DFT results

tetragonal VWN2 in P4/mmm, No. 123; PBEsol (remark: doubtful; without LO-TO splitting); highest optical phonon frequency at Γ 498 cm⁻¹
zinc-blende SiGe in F-43m, -1.5% biaxial strain in the (001) plane; Tersoff (force field) (remark: without LO-TO splitting); highest optical phonon frequency at Γ 461 cm⁻¹; vs experiment: Si0.5Ge0.5 (diamond-type random alloy, Fd-3m): highest zone-centre phonon = 490 cm⁻¹ (film, 300 K, Raman scattering)